At the PW91 level, hcp Zn shows a theoretical bandgap energy of 0.0 eV. In the lab, it shows a band gap of 0 eV (a metal, no gap).
At the PBE+D3(BJ) level, a (0001)-cut slab of SiO₂ (roughly 7 Å in thickness, outermost O sites occupied by S) shows a theoretical bandgap energy of 2.9 eV.
According to HSE06, the (11-20) surface of InAlN2 (P3m1) (6.7 Å film) has a theoretical bandgap energy of 2.1 eV. Measurements on Al0.5In0.5N (alloy, wurtzite, P63mc) find an optical gap of 2.56 eV (film, sputtered on sapphire, degenerate n-type 10^20-10^21 cm-3, Burstein-Moss shifted).
At the PBE+D3 level, orthorhombic Ge₂As₂O (Cmc2₁) shows a theoretical bandgap energy of 0.5 eV.
At the GGA-PBE level, a (111)-cut slab of Ag₃In (roughly 10 angstroms thick) shows a theoretical bandgap energy of 0.0 eV.
At the PBE+SOC level, Ga2PN (P-4m2) shows a theoretical bandgap energy of 0.0 eV.
At the HSEsol level, orthorhombic PbSe (Cmcm) shows a theoretical bandgap energy of 1.2 eV. As measured, PbSe (Fm-3m) has a band gap of 0.26 eV (295 K, optical absorption edge).
At the HSE06 level, tetragonal AgCuIn₂S₄ (I4̄) shows a theoretical bandgap energy of 1.2 eV.
According to vdW-DF-C09, a 2D slab of Bi₄Sb₂Te₉ has a theoretical bandgap energy of 0.9 eV.
According to HSE06@PBE, tetragonal CdPbO₂ (P4mm) has a theoretical bandgap energy of 1.4 eV.
At the GGA-PBE level, orthorhombic MnSeO₄ (Cmcm) shows a theoretical bandgap energy of 0.4 eV.
According to LDA, the orthorhombic Hf₄CN (010) surface (Cmmm) (3.8 Å thin film) has a theoretical bandgap energy of 0.0 eV.
At the r²SCAN level, Al2PN (P-4m2) shows a theoretical bandgap energy of 0.0 eV.
At the PBE0@PBE level, monoclinic ordered MgS₀.₇₅Se₀.₁₂₅Te₀.₁₂₅ (Cm) shows a theoretical bandgap energy of 3.4 eV.
According to PBE+D3(BJ), the rhombohedral InCu₃O₂ (0001) surface (R3̄m) (9.8 Å thin film) has a theoretical bandgap energy of 0.2 eV.
According to LDA, the (110) surface of LaLuN2 (P4/mmm) (7.5 Å film) has a theoretical bandgap energy of 0.0 eV.
At the HSEsol level, monoclinic ordered BaSc₂Hf₀.₅Zr₀.₅O₆ (Pm) shows a theoretical bandgap energy of 5.0 eV.
At the HSEsol level, the (11-20) surface of Cd2SeTe (P3m1) (4.5 Å film) shows a theoretical bandgap energy of 2.9 eV.
At the r2SCAN+rVV10 level, Y2GeI2 (R-3m) shows a theoretical bandgap energy of 0.4 eV.
According to r²SCAN, the PdCoO₂ delafossite (112̄0) surface (7.0 Å thin film) has a theoretical bandgap energy of 0.0 eV. Measurements on bulk PdCoO2 (R-3m) find a band gap of 0 eV (a metal, no gap).
At the HSE06 level, the zinc-blende CdTe (110) surface (F4̄3m) (11.7 Å thin film) shows a theoretical bandgap energy of 2.0 eV. Experiment gives bulk CdTe (zinc blende, F-43m) a band gap of 1.5 eV.
At the LDA level, monoclinic InSe shows a theoretical bandgap energy of 0.5 eV. Experiment gives InSe (ε and β) a band gap of 1.25 eV (298 K, direct, approximate).
At the GGA-PBEsol level, the lonsdaleite-type Sn (101̄0) surface (8.0 Å film with H-terminated surfaces) shows a theoretical bandgap energy of 0.7 eV. When bulk Sn (α, Fd-3m) is measured, the band gap is 0.0 eV (300 K).
At the GGA-PBE level, tetragonal VF₂ (P4₂/mnm) shows a theoretical bandgap energy of 0.8 eV.